| Formula | Space group | System | observed | Method | Ionisation energy [eV] |
|---|---|---|---|---|---|
| Li2O | Fm-3m | (110) surface, 8.1 Å film | - | r2SCAN | 5.08 |
| Cr1 H6 K3 | Fm-3m | (110) face, 11.9 Å slab | - | PBEsol | 3.40 |
| CuIn2PSe2 | I-4m2 | (100) surface, 4.1 Å film | - | r2SCAN | 4.85 |
| Pd2 S3 Se1 | Pc | ultrathin sheet, 2-layer-thick film | - | LDA | 5.15 |
| TiO2-II | Pbcn | (110) face, 7.0 Å slab | TiO2 (P42/mnm): ionisation energy = 8.2 eV ((110) face) | HSE06 | 8.57 |
| TlOCl | Pmmn | sheet, 1 layer | - | HSE06+D3 | 8.37 |
| Ba1 La1 N1 O1 | Pca21 | (100) face, 7.4 Å slab | - | r2SCAN | 2.02 |
| B-Ta2O5 | - | (001) face, 10.7 Å slab | - | r2SCAN | 8.72 |